Ta$_{2}$Mo$_{2}$C$_{3}$ (C2/m, monoclinic), (001) surface plane, d$_{slab}$ = 5.2 Å / PBEsol / surface energy 2.52 J/m2
Ti$_{2}$V$_{2}$AlN$_{3}$ (P6$_{3}$/mmc, hexagonal), O atom occupying a N lattice site (next to 6 Ti), dopant: O, 5.56% / r²SCAN / density of states within about 0.4 eV of the Fermi level 0.532 states/eV per atom
CrNi$_{3}$ (P4/mmm, tetragonal) / r²SCAN / lattice constant a 2.424 Å / lattice constant c 7.180 Å
BaAgP (P63/mmc), (11-20) surface, 8.9 Å film / r²SCAN / theoretical smallest direct gap 0.846 eV
Gd2Si2O7 (C2/m), Sb substituting for Si, 1 in 6 / r²SCAN / net spin moment of the cell 43 μB / largest spin moment on one atom 6.928 μB
HfVO4 (C2/m), (100) surface, 6.0 Å film / TASK / net magnetic moment 0.17 μB/atom
Sb$_{4}$Se$_{3}$Te$_{3}$ (Immm, orthorhombic), (010) surface plane, d$_{slab}$ = 12.1 Å / PBEsol / surface energy 0.19 J/m2
Rb2ZrCl4Br2 (C2/m), (010) surface, 3.6 Å film / HSE06 / theoretical smallest direct gap 4.607 eV; vs measured: bulk Rb2ZrCl4Br2 (alloy, Fm-3m): optical gap = 3.78 eV (optical band gap)